Computed values

formula; space group; case; method; remark; net magnetic moment [μB per atom]; expt.
VSe2; P-3m1; -; r2SCAN+rVV10; not the ground state; 0.3; -
ordered MnCoSb0.5As0.5; P-4m2; 2/2 superlattice; optB86b-vdW; -; 1.0; -
FeCo2CSn; P4/mmm; -; DFT (LDA); -; 0.0; -
NiClBr; -; 2D form, double layer, interlayer rotation 180°, Cl at the Ni top site; DFT (LDA); -; 0.7; -
tetrataenite (NiFe); -; -; LDA (VWN); -; 1.6; Fe0.5Ni0.5 (alloy, Fm-3m): saturation moment per atom = 1.69 μB (experimental value quoted from Swartzendruber et al.)
ordered MnAs0.5P0.5; Pmc2_1; 1/1 superlattice; DFT-r2SCAN; -; 0.9; -
α-FeSO4; Cmcm; -; PBEsol+U; -; 0.7; -
Co4AgAuZn2; P2_1/m; 2/2 superlattice; DFT (LDA); -; 0.7; -
BaSrTiRuO6; P4mm; 1/1 superlattice; DFT (LDA); doubtful; 0.0; -
Co2Pt2CuNi; Pmn2_1; 2/2 superlattice; DFT-PBEsol; -; 0.8; -
CoPtPdNi; Pmmm; -; DFT-PBEsol; -; 0.9; -
TiClF; P6_3/mmc; -; DFT (LDA); doubtful; 0.3; -
Co2NiPtGe2Si2; Pmm2; 1/1 superlattice; PW91; -; 0.1; -
Ag4CoCuSn2; Pm; 2/2 superlattice; DFT-PBEsol; -; 0.2; -
TiNbCrN3; P-3m1; -; DFT-HSE06; -; 0.4; -
FeNiB2; Amm2; -; DFT-PBE; -; 0.2; -